First-principles data

r2SCAN+SOC gives the Al-Cu compound Al2Cu [C2/m] a volume of 14.3 A^3/atom. Experiment gives Al2Cu (I4/mcm) a volume of 14.96 Å³/atom (diffraction).
PBEsol predicts that CuO (copper oxide) [P42/mmc] has a length of lattice vector a of 2.897 angstrom, a cell parameter along the c axis of 5.103 angstrom, a density ρ of 6.167 g cm⁻³ and a mean nearest-neighbour (NN) spacing of 1.930 angstrom. When CuO (monoclinic, C2/c) is measured, the density is 6.45 g/cm³ (293 K).
r2SCAN predicts that Zn8S6TeSe [Pm] has a volume of 21.0 A^3/atom.
PBEsol gives TaTi2CN2 [Imm2] a softest optical mode frequency at q = 0 (negative if unstable) of 168.1 cm-1, an e-ph coupling constant of 0.590 and an electronic mean free path at T = 300 K of 5.085 nm.